First-principles data

HISS predicts that Mn3Pd in Pm-3m has a net magnetization of 3.0 μB per atom.
In the lab, Co2FeAl (Fm-3m) shows a saturation moment per atom of 1.32 μB (low temperature compared to Tc, SQUID magnetometry). DFT-PBEsol gives Co$_2$FeAl in Fm$\bar{3}$m a net magnetization of 1.2 μB per atom.
r2SCAN+SOC predicts that CrZrCN in R3m (remark: not the ground state) has a net magnetization of 0.7 μB per atom.
LDA (VWN) gives PtMn in P4/mmm (+1.5% biaxial strain in the (110) plane) a net magnetization of 0.0 μB per atom.
hybrid DFT (HSE06) predicts that Cu$_2$FeI$_4$ in I$\bar{4}$2m has a net magnetization of 0.0 μB per atom.
BEEF-vdW gives PbFe$_2$I$_6$ in C2/m a net magnetization of 0.9 μB per atom.
As measured, CuSeO3 (Pnma) at ambient pressure has a saturation moment per atom of 0.16 μB (powder, SQUID magnetometry in 1 T). r2SCAN+D3(BJ) predicts that copper selenite (CuSeO$_3$) in P$\bar{1}$ (at 4 GPa) (remark: not the ground state) has a net magnetization of 0.2 μB per atom.
DFT-PBEsol gives Ti2Cu5Pd in I4/mmm a net magnetization of 0.1 μB per atom.
HISS gives ZrCoNiSi$_2$ in I$\bar{4}$m2 a net magnetization of 0.3 μB per atom.
DFT-PBEsol predicts that Mn4SSeTe2 in R3m has a net magnetization of 2.4 μB per atom.
Measurements on unstrained MnFe2Si (Fm-3m) find a saturation moment per atom of 0.575 μB (saturation magnetization). AM05 predicts that full-Heusler MnFe$_2$Si (+1.5% uniaxial strain along [001]) has a net magnetization of 0.7 μB per atom.
MS-PBEl gives GdCu2In in Fm-3m a net magnetization of 1.8 μB per atom.
DFT (r2SCAN) predicts that Mn$_2$Co$_3$Al in Cmmm (+2.25% biaxial strain in the (100) plane) has a net magnetization of 1.4 μB per atom.
DFT-PBEsol predicts that Co2PdPt5 in I4/mmm (+2.4% uniaxial strain along [001]) has a net magnetization of 0.7 μB per atom.
DFT (r2SCAN) gives VCrNi$_{10}$ in C2/m (remark: doubtful) a net magnetization of 0.5 μB per atom.
LAK gives CdI2-type manganese dioxide a net magnetization of 1.0 μB per atom.
OFR2 predicts that RuTaO$_4$ in I4$_1$md has a net magnetization of 0.2 μB per atom.
PBEsol+SOC predicts that Sc5FeSe6 in P-31m (on the lattice of Sc5FeTe6) has a net magnetization of 0.2 μB per atom.
rSCAN gives TaVPt6 in Cmmm a net magnetization of 0.2 μB per atom.
DFT-PBEsol predicts that TaFeIr$_2$ in I$\bar{4}$m2 (on the lattice of CrFeIr2) has a net magnetization of 0.0 μB per atom.
DFT (r2SCAN) predicts that CdMnTe$_2$ in Pmm2 (remark: not the ground state) has a net magnetization of 1.2 μB per atom.
DFT (LDA) gives RuCo$_2$GeSi$_2$ in P4mm a net magnetization of 0.0 μB per atom.
PBEsol+SOC gives BaSr$_2$NiO$_4$ in C2/c (at 7.5 GPa) a net magnetization of 0.2 μB per atom.
DFT-PBEsol gives HfMnPtRh in F$\bar{4}$3m a net magnetization of 1.1 μB per atom.
DFT-PBEsol predicts that CdIrF$_6$ in R$\bar{3}$ has a net magnetization of 0.1 μB per atom.
BLYP gives Ta$_6$Mn$_4$CoPd in I4/mmm a net magnetization of 0.1 μB per atom.
DFT (r2SCAN) gives NbVCo2Sb2 in P-4m2 a net magnetization of 0.3 μB per atom.
r2SCAN-L gives Ag$_2$FeBr$_4$ in Cmmm a net magnetization of 0.6 μB per atom.
DFT-PBEsol predicts that manganese disilicide (MnSi$_2$) in P4/mmm has a net magnetization of 0.1 μB per atom.
DFT-PBEsol predicts that D019 Fe$_3$Ga (+0.8% uniaxial strain along [0001]) has a net magnetization of 1.6 μB per atom.
DFT-PBEsol gives Zr$_2$TiMnAl$_3$ in P6mm a net magnetization of 0.2 μB per atom.
hybrid DFT (HSE06) predicts that CrCu3TeSe3 in R3m has a net magnetization of 0.1 μB per atom.